Calculated properties

When rock salt SiC is calculated with PET-MAD-S 1.6 (machine-learned potential), the atomic volume is 8.2 Å³/atom. Experimentally, SiC (R3m) has a volume of 10.33 Å³/atom (diffraction).
We ran DFT-PBEsol on orthorhombic KNbO3 in #38 (remark: doubtful: the cell may not be fully relaxed) and found that its calculated band-gap energy is 1.92 eV.
When monoclinic Zn2SnGeN4 in #7 ((010) in-plane biaxial strain of -1.5%, no out-of-plane cell relaxation) is calculated with DFT-PBE, the nearest-neighbor distance averaged over all atoms is 1.950 Å, the d_min(Zn–first shell) is 2.010 Å and the d_max from Zn to its first coordination shell is 2.101 Å.
We ran optB86b-vdW on orthorhombic Pt3Cd3Ga2 in #25 (ε_[001] = +1.6%, uniaxial) and found that its atomic volume is 18.2 Å³/atom.
When orthorhombic MnCdB4H16 in #35 is calculated with WC, the calculated band-gap energy is 2.18 eV.
We ran DFT-PBEsol on GeSi2 in P-3m1 and found that its calculated minimum direct band gap is 1.046 eV.
We ran PBE+D3(BJ) on Laves phase KBi2 ((001) in-plane biaxial strain of +3.6%, no out-of-plane cell relaxation) (remark: doubtful: the k-mesh, or the interpolation on it, may be too coarse) and found that its energy difference ΔE with respect to the unstrained lattice is 17.15 meV per atom and its average in-plane stress (tensile positive) is 2.055 GPa.
When TaNO in C2/m (+0.8% biaxial strain in the (001) plane) is calculated with DFT (r2SCAN), the electron effective mass m* is 1.21 m_0.
We ran DFT-PBEsol on LiMg2Cd3O8 in R3m and found that its volumetric mass density is 4.994 g cm⁻³, its nearest-neighbor distance averaged over all atoms is 2.046 Å, its cell length a is 6.352 Å, its cell parameter along the c axis is 14.87 Å and its mean bond length between the Cd site and its 6 nearest neighbours is 2.188 Å.
We ran DFT (r2SCAN) on a two-dimensional (2D) nanosheet of WS2 (+1.6% equibiaxial in-plane strain) and found that its E_vac − E_CBM is 4.28 eV.
We ran DFT-PBEsol on Ga6P2As3Sb in P3m1 (on the lattice of In6P2As3Sb) and found that its DOS within ~0.4 eV of EF is 0.408 states/eV per atom.
When monoclinic ordered In0.5Ga1.5O3 in #8 (at 12 GPa) is calculated with DFT-PBEsol, the electron effective mass m* is 0.22 m_0.